According to r²SCAN, TiAg in P4/nmm has a largest atomic moment of 0.33 μB, a magnetisation of 0.07 T, a size of the spin polarisation at Fermi level of 23 % and a lead of parallel spins over the best other order of 0.0 meV per magnetic atom.

According to r²SCAN, CuMn2(HAsO4)2(OH)2 in P21/c has a largest atomic moment of 4.15 μB, a magnetisation of 0.00 T and a lead of parallel spins over the best other order of -2 meV per magnetic atom.

According to r2SCAN+U, CoFe5O8 in F-43m has a largest atomic moment of 4.00 μB, a magnetisation of 1.00 T and a lead of parallel spins over the best other order of -98 meV per magnetic atom.

According to r2SCAN+U, AgVCl3 in R-3, rhombohedral (remark: the magnetic order is undecided) has a largest atomic moment of 2.52 μB, a magnetisation of 0.31 T and a lead of parallel spins over the best other order of -0.1 meV per magnetic atom.

In the lab, NdMnGe (Pnma) shows an ordered moment of 3.73 μB (for Mn, 2 K, powder neutron diffraction). According to r²SCAN, NdMnGe in Pnma (remark: 4f moments left out) has a largest atomic moment of 3.91 μB, a magnetisation of 0.00 T, a size of the spin polarisation at Fermi level of 0.0 % and a lead of parallel spins over the best other order of -63 meV per magnetic atom.

Experimentally, MnAlF5 (phase not stated) has an ordered moment of 4.05 μB (for Mn, 1.2 K). According to r²SCAN, MnAlF5 in Cmcm, orthorhombic has a largest atomic moment of 4.15 μB, a magnetisation of 0.00 T and a lead of parallel spins over the best other order of -3 meV per magnetic atom.

According to r2SCAN+U, LiV4O5 in I4/m, tetragonal has a largest atomic moment of 2.00 μB, a magnetisation of 0.00 T, a size of the spin polarisation at Fermi level of 0.0 % and a lead of parallel spins over the best other order of -234.3 meV per magnetic atom.

At the r2SCAN+U level, K2CoF6 in Fm-3m (remark: the magnetic order is undecided) shows a largest atomic moment of 0.91 μB, a magnetisation of 0.09 T and a lead of parallel spins over the best other order of 0.0 meV per magnetic atom.

According to r²SCAN, Sr8Mn2FeN8 in C2/m (remark: the magnetic order is undecided) has a largest atomic moment of 2.49 μB, a magnetisation of 0.10 T, a size of the spin polarisation at Fermi level of 1 % and a lead of parallel spins over the best other order of -2 meV per magnetic atom.

At the r²SCAN level, PaGeTe in I4/mmm (remark: the magnetic order is undecided) shows a largest atomic moment of 0.46 μB, a magnetisation of 0.00 T, a size of the spin polarisation at Fermi level of 0.0 % and a lead of parallel spins over the best other order of -3 meV per magnetic atom.

According to r2SCANh, V2O3F in Amm2, orthorhombic has a largest atomic moment of 1.43 μB, a magnetisation of 0.57 T and a lead of parallel spins over the best other order of 13 meV per magnetic atom.

According to GGA-PBE, NaGd2CuS4 in R3m has a largest atomic moment of 6.88 μB, a magnetisation of 0.00 T and a lead of parallel spins over the best other order of -6 meV per magnetic atom.

According to r2SCAN+U, Fe2Mo4O15 in P-6 has a largest atomic moment of 3.93 μB, a magnetisation of 0.00 T and a lead of parallel spins over the best other order of -5.3 meV per magnetic atom.

When MnCoGa2 (Fm-3m) is measured, the saturation moment per atom is 0.335 μB (5 K, magnetometry). According to r²SCAN, Heusler MnCoGa2 in Fm-3m, cubic has a largest atomic moment of 3.54 μB, a magnetisation of 1.00 T, a size of the spin polarisation at Fermi level of 1 % and a lead of parallel spins over the best other order of 15 meV per magnetic atom.

According to r²SCAN, Li4MnO3 in I-4m2, tetragonal has a largest atomic moment of 3.93 μB, a magnetisation of 0.00 T and a lead of parallel spins over the best other order of -178.8 meV per magnetic atom.

Measurements on MnFe2O4 (spinel, Fd-3m) find an ordered moment of 4.6 μB (for Mn, 4.2 K, tetrahedral A-site average, about 81% Mn, rest Fe, neutron diffraction) and a saturation magnetisation of 0.503 T (293 K). At the r2SCAN+U level, MnFe2O4 in I-42d, tetragonal shows a largest atomic moment of 4.01 μB, a magnetisation of 0.00 T and a lead of parallel spins over the best other order of -257.6 meV per magnetic atom.